First-principles data

* ZnSnO₃ (zinc metastannate) [#13], under biaxial strain of -2% in the (001) plane: HSEsol calculated energy band gap 0.91 eV; vs experiment: unstrained ZnSnO3 (R-3): optical gap 3.7 eV (at an unstated temperature, by optical absorption)
* Mn3S2Se [I-4m2]: LDA (remark: not the ground state) net spin moment 2.48 μB/atom
* TiSi2TaC4 [P3m1], -0.8% biaxial strain in the (11-20) plane: GGA-PBE volume per atom 12.0 Å³/atom
* Ba2ZrSnO6 [P4/mmm], +0.5% uniaxial strain along [100]: rigid-ion Morse (force field) elastic strain energy 0.317 meV per atom, uniaxial stress σ (positive in tension) 1.392 GPa